Computed values

Ba₃Dy₂P₄S₁₆ in Pbcn, orthorhombic
functional: BEEF-vdW
volume per atom: 26.2 Å³/atom
measured: volume = 24.72 Å³/atom (293 K, diffraction)